r²SCAN predicts that ZnInGaTe4 (I-4) has a cell volume per atom of 32.4 Å^3/atom.
r2SCAN+rVV10 gives trigonal YZnAsTe (P3m1) a cell volume per atom of 25.8 Å^3/atom.
r²SCAN predicts that hexagonal WMnP2 (P63/mmc) has a cell volume per atom of 14.0 Å^3/atom.
r²SCAN predicts that tetragonal Co2Pt2Zn (I4/mmm) has a cell volume per atom of 13.2 Å^3/atom.
HSE06 predicts that monoclinic CaLaO2(NO2) (Cm) has a cell volume per atom of 15.3 Å^3/atom.
r²SCAN gives orthorhombic NdGdO3 (Cmc21) a cell volume per atom of 15.2 Å^3/atom.
r²SCAN predicts that monoclinic Li4ZrTiO6 (C2) has a cell volume per atom of 9.6 Å^3/atom.
PBE gives B2 LuAu (Pm-3m) a cell volume per atom of 22.1 Å^3/atom. As measured, it has a volume of 21.35 Å³/atom (diffraction).
r²SCAN predicts that LiLaAu4O8 (I-4) has a cell volume per atom of 13.3 Å^3/atom.
r²SCAN gives orthorhombic K2CuAlC6 (Imma) a cell volume per atom of 18.4 Å^3/atom.
r²SCAN predicts that orthorhombic RhNbO4 (Cmmm) has a cell volume per atom of 11.1 Å^3/atom.
r²SCAN gives orthorhombic CuFeS2 (Fmm2) a cell volume per atom of 18.6 Å^3/atom. When CuFeS2 (I-42d) is measured, the volume is 18.22 Å³/atom (diffraction).
r2SCAN+rVV10 gives hexagonal LuHBr2 (P63/mmc) a cell volume per atom of 20.9 Å^3/atom.
r2SCAN+rVV10 gives cubic Ba2PBr (Fd-3m) a cell volume per atom of 36.7 Å^3/atom.
r2SCAN+U gives tetragonal Cs2CoF5 (P4/mmm) a cell volume per atom of 21.5 Å^3/atom.
PBE predicts that tetragonal Li2(BF4)F (P-42m) has a cell volume per atom of 17.5 Å^3/atom.
r2SCAN+rVV10 gives monoclinic Cu3SeS5 (P21/c) a cell volume per atom of 16.4 Å^3/atom.
r²SCAN gives CdSbO2Cl (P21/c) a cell volume per atom of 18.5 Å^3/atom.
PBE predicts that orthorhombic Zn2VO4 (Imma) has a cell volume per atom of 10.9 Å^3/atom.
r²SCAN gives tetragonal MgV2H7 (I4/mmm) a cell volume per atom of 6.4 Å^3/atom.
r²SCAN gives hexagonal YNiIn (P-62m) a cell volume per atom of 20.0 Å^3/atom.
r²SCAN gives RuRh7Ga8 (Pm-3m) a cell volume per atom of 13.5 Å^3/atom.
r²SCAN gives tetragonal LuHfTi2Ge2 (P4/nmm) a cell volume per atom of 18.9 Å^3/atom.
HSEsol predicts that orthorhombic Rb2Pd3Se4 (Fmmm) has a cell volume per atom of 26.6 Å^3/atom.